Calculated properties

* Sn₃HgCs₂S₈ (space group P2₁2₁2₁, orthorhombic): optB88-vdW formation energy from the elements -0.68 eV per atom
* barium iridate (space group Pm3̄m, cubic): PBE+D3 a-axis length 4.033 angstrom [lab value: a = 4.101 Å (diffraction)]
* Ta₂Mn₃O₈ (space group I4₁/a, tetragonal): PBE+U (remark: in its own antiferromagnetic order) magnetic moment 0.00 Bohr magnetons per atom
* NaCl-type cerium monosulfide: rev-vdW-DF2 a-axis length 5.672 angstrom [lab value: a = 5.763 Å (NaCl type)]
* cubic Laves phase Pt₂La: DFT (r2SCAN) a-axis length 7.823 angstrom [lab value: a = 7.774 Å (diffraction)]
* AlB2-type vanadium diboride (space group P6/mmm, hexagonal): rVV10 formation energy from the elements -0.67 eV per atom [lab value: formation enthalpy = -0.70363 eV/atom (298 K)]
* EuLiPSe₄ (space group Ama2, orthorhombic): DFT (PBEsol) volume per atom 24.2 Å³ per atom
* Ti₂Na₂Sb₂O (space group I4/mmm, tetragonal): r2SCAN+D4 (remark: in its own antiferromagnetic order) magnetic moment 0.00 Bohr magnetons per atom